| Compound | Space group | Case | Theory | Remark | Result | expt. |
|---|---|---|---|---|---|---|
| Ti3BeB5 | Cmcm | - | r²SCAN | - | density 4.17 g/cm³; energy above competing phases 100 meV/atom; cohesive energy 6.29 eV/atom; states at Fermi level 0.29 per eV per atom | - |
| Lu3HfTe4 | Pm-3m | - | r2SCAN+rVV10, from the optical spectrum | - | plasma energy of the free electrons 3.90 eV | - |
| Li2GaC3 | P-3m1 | - | r²SCAN | - | net moment 0.00 μB per atom | - |
| Co2P | Fm-3m | - | r²SCAN | - | volume 11.1 Å³ per atom | Co2P (Pnma): volume 10.92 Å³/atom (diffraction) |
| TaW2ReS8 | Pmmn | - | r2SCAN+rVV10 | - | volume 18.3 Å³ per atom | - |
| Sc2AlN | P63/mmc | spin-orbit: if heavy | r²SCAN | - | resistivity at 300 K of a square wire 8 nm wide in r2SCAN, with any correction for spin-orbit coupling 35.7 μΩ cm; product of density and phonon-limited resistivity at 300 K 119.1 μΩ cm g/cm³ | - |
| ordered Sc0.5Al0.5N | Pna21 | - | HSE | - | computed band gap 4.30 eV | - |
| Ba5Bi6O18 | P321 | - | r²SCAN | - | contrast of the reflectance between polarisations at 633 nm 0 points; mean ε2 of the transitions between bands from 800 to 2500 nm 0.6; mean absorption of a small sphere in water from 700 to 1350 nm 35.8 μm² per μm³; mean absorption of a small sphere in water from 400 to 700 nm 8.5 μm² per μm³ | - |
| ordered In0.5Al0.5P | I212121 | bands: hse06, direction: fastest, kelvin: 300, field: 100, length: 50 | ensemble Monte Carlo (on r2SCAN's valleys corrected by HSE06) | - | electron mobility along the field by Monte Carlo 530 cm²/(V s) | - |
| Bi6O6TeBr4 | I4/mmm | - | Meep, on r2SCAN with the gap of HSE06 | - | wire-grid extinction ratio at 248 nm 57.0 dB; wire-grid transmittance at 248 nm 40 % | - |
| K8LiTe | P3m1 | - | phonons alone in r2SCAN, at 300 K | - | mean free path of electrons at 300 K in r2SCAN 39.2 nm | - |
| YC | Cm | - | r²SCAN | - | largest atomic moment 0.02 μB; magnetisation 0.03 T; size of the spin polarisation at Fermi level 21 % | - |
| MgCoB4 | P6/mmm | - | r²SCAN | - | energy of formation -0.06 eV per atom | - |
| Mg4Ti5N9 | C2/m | - | r²SCAN | - | net moment 0.00 μB per atom | - |
| (1 0 0) Ni3ZnAlGe5 surface | Immm | NSP calculation | GGA-PBEsol | - | surface energy 1.12 J/m² | - |
| ordered MgSe0.5S0.5 | R3m | - | r²SCAN | - | energy of formation -1.55 eV per atom | - |
| Ho3AsSeS | P63mc | - | r2SCAN+rVV10 | 4f moments left out | net moment 0.00 μB per atom | - |
| Bi2Se3 | R-3m | temperature: 300, grain: 50 | Boltzmann equation in PET-MAD, on a structure that the potential relaxed and DFT didn't | - | mean lattice thermal conductivity in grains of 50 nm at 300 K by the Boltzmann equation in a learned potential 1.18 W/(m K) | - |
| zinc blende AlSb | - | - | HSE | - | computed band gap 1.76 eV | band gap 1.62 eV (300 K) |
| Rb2LiHgF6 | Fm-3m | - | r2SCAN, from the Fermi surface | - | mean plasma frequency 1.04 eV | - |
| Ca4Pb3Ti3Ta5O24F3 | P1 | - | r²SCAN | - | bulk modulus 125 GPa | - |
| (1 0 0) Ba4SrSn5O15 surface | P4/mmm | - | r²SCAN | - | surface energy 1.22 J/m² | - |
| CaMg2Bi2 | P-3m1 | - | r²SCAN | - | volume 30.1 Å³ per atom | volume 29.57 Å³/atom (173 K, diffraction) |
| TaOBr3 | I4/mmm | - | r²SCAN | - | density 4.14 g/cm³; energy above competing phases 13 meV/atom; cohesive energy 4.61 eV/atom | - |